Calculated properties

WC run on CaAl₂Ge₂ (space group P3̄m1, #164), +1.6% uniaxial deformation along [0001] finished: theoretical VBM–CBM gap = 0.00 eV
MACE-MPA-0 (machine-learned potential) run on Bi₂Ga₂Al₂S₉ (space group Pbam, #55) finished: enthalpy of formation = -0.60 eV/atom
SevenNet-0 (machine-learned potential) run on K2CaSiO4 (space group I-42m) finished: enthalpy of formation = -2.35 eV/atom
PBEsol run on YCrO3 (space group Pnma), +2.4% shear strain between [100] and [001] (remark: not the ground state) finished: highest spin magnetic moment among all atomic sites = 2.317 μB, energy relative to the unstrained structure = 2.293 meV per atom, shearing stress (τ) = 2.845 GPa [lab value: unstrained YCrO3 (orthorhombic perovskite, Pnma): ordered moment 2.45 μB (for Cr, 12 K, neutron powder diffraction)]
LDA run on Cu₂WS₂Se₂, nanosheet, under an in-plane biaxial strain of +1.6% (remark: doubtful) finished: E_vac − E_CBM = 4.49 eV
PBEsol run on TiW₄ (space group C2/m, #12) finished: density of states within about 0.2 eV of the Fermi energy = 0.615 states/eV per atom, isotropically averaged Drude plasma energy = 5.959 eV, orientation-averaged ρλ product = 9.260 10⁻¹⁶ Ω m²
rev-vdW-DF2 run on CoB (space group Pnma, #62), under biaxial strain of -2.25% in the (001) plane (remark: doubtful) finished: density of states within about 0.2 eV of the Fermi energy = 0.134 states/eV per atom
PBE+D3(BJ) run on CuSbCl₄ (space group C2/m, #12) finished: enthalpy of formation = -0.69 eV/atom
rev-vdW-DF2 run on HfWCN (space group R3m) finished: theoretical VBM–CBM gap = 0.00 eV
PBE run on InAu2Sb (space group P-6m2), on the lattice of InCu2Sb finished: theoretical VBM–CBM gap = 0.00 eV
MACE-MPA-0+D3(BJ) (machine-learned potential) run on CaZnO2 (space group R3m) finished: elastic stiffness coefficient c44 = 10.38 GPa, ν_VRH = 0.405
AM05 run on WAl (space group P6̄m2, #187) finished: density of states within about 0.2 eV of the Fermi energy = 0.599 states/eV per atom, mean Fermi velocity ⟨vF⟩ = 6.438 10⁵ m/s